When HfZnCu2S4 (I-42m, no. 121) is calculated with SevenNet-0 (machine-learned potential), the heat of formation is -0.8 eV/atom.
When Ti2Nb2CN2 (Imm2, no. 44) is calculated with HSE, the electronic DOS in a window of about ±0.2 eV centered on the Fermi energy is 0.347 states/eV per atom.
We ran rMS-RPBEl on RuScSr2O6 (Fm-3m, no. 225) (remark: not the ground state) and found that its largest on-site spin moment is 1.991 μB. When RuScSr2O6 (P21/c) is measured, the ordered moment is 1.97 μB (for Ru, 3 K, neutron powder diffraction).
When Ru2MoNb3 (Cmmm, no. 65) is calculated with PET-MAD-S 1.6 (machine-learned potential), the bulk modulus B0 is 190 GPa.
When NiTiSi (P63mc, no. 186) is calculated with r²SCAN, the volume per atom is 13 A^3/atom. Experiment gives NiTiSi (Pnma) a volume of 13.19 Å³/atom (diffraction).
We ran HSE on InMnAgTe3 (P1, no. 1) (+3% (100) biaxial strain) and found that its total magnetic moment per atom is 0.0 μ_B/atom.
We ran r²SCAN on antiperovskite SnCa3O and found that its bulk modulus B0 is 61 GPa.
We ran GGA-PBEsol on PdCoNbSi2 (I-4m2, no. 119) and found that its electronic DOS in a window of about ±0.2 eV centered on the Fermi energy is 0.659 states/eV per atom, its spin polarisation of the electronic states near the Fermi level is 19.67 %, its VRH shear modulus G is 78.77 GPa, its VRH Young's modulus is 209.5 GPa, its C11 is 277.6 GPa and its C12 is 167.5 GPa.
We ran r²SCAN+SOC on GeO2 (Pbca, no. 61) and found that its volume per atom is 10 A^3/atom. In experiments on GeO2 (P42/mnm), the volume is 9.26 Å³/atom (diffraction).
When As2OSe2 (C2/m, no. 12) is calculated with HISS, the calculated smallest valence-to-conduction band gap at the same k-point is 1.766 eV.
We ran PET-OMat-S (machine-learned potential) on Al3AuFeMn (I4/mmm, no. 139) (remark: doubtful: it relaxed to a cell whose proportions differ from the given one's by over 8%) and found that its lowest optical-branch frequency at the BZ center (negative for an imaginary mode) is -43.39 cm⁻¹.
When BeCs4As2 (R-3m, no. 166) is calculated with LAK (remark: doubtful: it includes the strain energy of another functional's geometry), the heat of formation is -0.5 eV/atom.
We ran HSE on RhIrFeW (I-4m2, no. 119) and found that its calculated bandgap energy is 0.0 eV.
We ran HSE on Mo4HfSc (F-43m, no. 216) and found that its polycrystalline Poisson's ratio ν (Hill average) is 0.342, its vL (polycrystal) is 5.498 km s⁻¹, its polycrystalline transverse sound velocity is 2.697 km s⁻¹ and its Debye temperature (elastic) is 345.2 K.
We ran PET-OMAD-S (machine-learned potential) on Ta2ZrC2 (Immm, no. 71) and found that its heat of formation is -0.8 eV/atom.
When BaB2PbO6 (R-3) is calculated with MACE-MPA-0 (machine-learned potential), the volume per atom is 14 A^3/atom.
When MgY5 (P-6m2, no. 187) is calculated with r²SCAN+SOC, the volume per atom is 32 A^3/atom.
We ran r²SCAN on Ca2BeN2 (I4/mmm) (on the lattice of Sr2BeN2) and found that its mean nearest-neighbour (NN) spacing is 1.923 Å and its mean Ca-site bond distance (CN = 5) is 2.663 Å.
When ZnNiRhLa (R3m, no. 160) is calculated with HSE03, the electronic DOS in a window of about ±0.2 eV centered on the Fermi energy is 0.482 states/eV per atom and the average band velocity magnitude at EF is 4.910 10⁵ m/s.
We ran r²SCAN+SOC on Cs2Te5 (C2/m, no. 12) and found that its calculated bandgap energy is 0.7 eV.
We ran HSE on IrRuLa4 (Cmmm, no. 65) and found that its electronic DOS in a window of about ±0.2 eV centered on the Fermi energy is 0.540 states/eV per atom.
When CdZnSrF6 (P312, no. 149) (-1% (0001) biaxial strain) is calculated with LDA, the strain energy is 0.911 meV atom⁻¹ and the mean in-plane stress σ∥ (positive = tensile) is -0.792 GPa.
We ran revTPSS on ZrTa2Hf3 (P4/mmm) and found that its electronic DOS in a window of about ±0.2 eV centered on the Fermi energy is 1.714 states/eV per atom.
When AsAt3 (R-3) (at 6 GPa) is calculated with HSE06+D3, the lowest optical-branch frequency at the BZ center (negative for an imaginary mode) is 42.02 cm⁻¹.
We ran GGA-PBEsol on KB2NbO6 (R-3, no. 148) and found that its volume per atom is 13 A^3/atom.
When tetragonal YNbO4 (I41/a) is calculated with MACE-MPA-0 (machine-learned potential), the volume per atom is 13 A^3/atom. When YNbO4 (C2/c) is measured, the volume is 12.22 Å³/atom (diffraction).
We ran GGA-PBEsol on NiHfAs (P63/mmc, no. 194) and found that its electronic DOS in a window of about ±0.2 eV centered on the Fermi energy is 0.609 states/eV per atom, its VRH shear modulus G is 76.65 GPa, its VRH Young's modulus is 200.3 GPa, its C11 is 311.1 GPa, its C12 is 175.8 GPa and its C13 is 107.8 GPa.
We ran SCAN on TaBiSr2O6 (Fm-3m, no. 225) and found that its volume per atom is 15 A^3/atom.
We ran HSE on ordered PbS0.5Se0.5 (I-42d, no. 122) and found that its lowest optical-branch frequency at the BZ center (negative for an imaginary mode) is -32.17 cm⁻¹.
When SnAg2Au (C2/m, no. 12) is calculated with HSE, the electronic DOS in a window of about ±0.4 eV centered on the Fermi energy is 0.268 states/eV per atom.
When SnZnCu2S2Te2 (Fmm2, no. 42) (at 8 GPa) is calculated with N12 (remark: without LO-TO splitting), the highest Γ-point phonon frequency is 339 cm⁻¹.
When Rh2BaAsP (I4mm, no. 107) is calculated with HSE (remark: without LO-TO splitting), the highest Γ-point phonon frequency is 360 cm⁻¹.